First-principles data

Crystal, Symmetry, Case, expt., Functional, Remark, Computed lowest direct band-gap energy E_dir [eV]
Ge₃Si₃N₈, P31c, -, -, DFT (PBE), -, 3.731
Sn3PtS6Se2, Cm, at 3 GPa, -, GW (G0W0@PBE), -, 1.293
AgLiSb₂F₁₂, R3̄m, 10 GPa, -, PBE+D3(BJ), -, 1.676
MgO, -, under biaxial strain of +1% in the (001) plane, unstrained MgO (Fm-3m): band gap 7.8 eV, GW (G0W0@PBE), -, 7.032
Ruddlesden-Popper Sr₂ZrO₄, I4/mmm, "ε_[001] = -1.6%, uniaxial", -, DFT (PBEsol), -, 3.150
AlBNP, P6̄m2, sheared by +1.5% between the [11̄00] and [112̄0] axes, -, r2SCAN meta-GGA, -, 1.145
BN, Fmm2, at 1 GPa, "BN (hexagonal (layered), P63/mmc): smallest direct gap 6.42 eV (film, 300 K, photocurrent excitation spectroscopy)", HSE06 hybrid DFT, -, 5.886
Sr₃Zr₂O₇, I4/mmm, -, -, HSE06 hybrid DFT, -, 5.032
BaAg₂Se₂, I4/mmm, -, -, DFT (PBE), -, 0.638
Pb₂HfTiO₆, Amm2, -, -, DFT (PBEsol), -, 2.248
CdGe₂Br₆, P3̄m1, -, -, HSE06@PBE, -, 3.044
CdZnS₂, P3m1, -, -, DFT (PBEsol), -, 1.117
beta-Zn2V2O7, C2/m, +3% biaxial strain in the (010) plane, -, PBE+U, -, 2.512
CaCd₂P₂, P3̄m1, -, "band gap 1.58 eV (powder, photoluminescence)", DFT (PBE), -, 0.950
GeSiO₄, P2₁2₁2, 8 GPa, -, DFT (PBE), -, 3.251
B1 SrO, -, -, "smallest direct gap 5.79 eV (NaCl structure, 2 K, at X)", GW (G0W0@PBE), -, 5.136
Zn₂SSe, R3m, 3 GPa, -, DFT (PBEsol), -, 1.554
InAl₂P₃, I4̄m2, keeping the InAl₂As₃ lattice, -, HSE06@PBE, -, 2.291
CsPbCl₃, I4/mcm, keeping the CsPbBr₃ lattice, -, HSE06@PBE, -, 3.277
rock-salt PbTe, Fm-3m, -1.5% biaxial strain in the (110) plane, "unstrained PbTe (rocksalt, Fm-3m): smallest direct gap 0.32 eV (300 K)", PBE0@PBE, -, 1.575
AlSe, -, "sheet, +0.75% uniaxial strain along a shortest lattice vector", -, HSE06@PBE, -, 3.224
Bi₂Sb₂Se₃STe₂, Pm, -, -, HSE06@PBE, -, 0.935
HfZrO4, Pc, at 8 GPa, -, HSE06@PBE, -, 6.157
Bi₃Sb₅, R3m, under biaxial strain of +1.5% in the (0001) plane, -, r²SCAN+D4, doubtful: the gap is so narrow that the bands may be crossed or inverted, 0.154